DD-r2SCANH run on Cs2SeSO5 (P1) finished: calculated smallest direct gap = 7.612 eV
HSE06 run on BaSrCaFeO5 (Imm2), 2 GPa (remark: doubtful) finished: net magnetic moment = 0.36 μB per atom
r2SCAN run on Ba2IrO4 (I4/mmm), -1% isotropic strain within the (110) plane finished: strain normal to the (110) plane = 0.765 %
vdW-DF-C09 run on Mg4LaY (F-43m) finished: density of states within about 0.2 eV of the Fermi level = 1.046 states/eV per atom
PBEsol run on MoW7 (P4/mmm) finished: volume = 15.6 Å³ per atom
HSE06 run on Sn3O4 (tritin tetroxide) (P2_1/c), (100) biaxial strain, ε∥ = +3.6%, ε⊥ = 0 finished: calculated band gap = 2.90 eV [expt.: Sn3O4 (P21/c): band gap 2.46 eV (powder, nanostructure, UV-vis diffuse reflectance)]
DSH run on Ca4Bi2O (I4/mmm), +1.5% shear strain between [100] and [001] finished: calculated smallest direct gap = 2.038 eV
PET-MAD-S 1.6 (machine-learned potential) run on HgGa4P4S (R3m) finished: elastic constant C44 = 37.22 GPa, Poisson's ratio (Hill average) = 0.259, longitudinal speed of sound in a polycrystal = 5.109 km/s, transverse speed of sound in a polycrystal = 2.915 km/s, elastic Debye temperature = 348.8 K
r2SCAN run on In5NP4 (I-4) finished: density = 5.071 g/cm³, mean distance to the nearest neighbour = 2.369 Å, lattice constant a = 9.027 Å, lattice constant c = 5.722 Å, mean distance from the In site to its first shell of neighbours = 2.369 Å
PET-OMAD-S+D3(BJ) (machine-learned potential) run on MgCdHg2Se4 (I-42m), under uniaxial strain of -0.8% in the [100] direction finished: volume = 27.0 Å³ per atom
PBEsol run on Ga2Al4N5As (Cm) finished: formation energy = -0.84 eV per atom
BEEF-vdW run on RuPt3 (Pmmm) finished: density of states within about 0.2 eV of the Fermi level = 1.462 states/eV per atom
HSE06+D3 run on 1T-tin(IV) selenide (P-3m1) finished: volume = 26.7 Å³ per atom [expt.: volume 25.74 Å³/atom (diffraction)]
PET-OMat-S (machine-learned potential) run on Cr2FeAl (Pmmm), -1.2% biaxial strain in the (001) plane (remark: without LO-TO splitting) finished: highest zone-center phonon frequency = 415 cm⁻¹
PBEsol run on Sr4BiTe2Br (I4/mmm) finished: lowest optical phonon at the zone centre (negative if imaginary) = 43.71 cm⁻¹
MACE-MPA-0 (machine-learned potential) run on CrAu5 (Cmmm) finished: volume = 17.8 Å³ per atom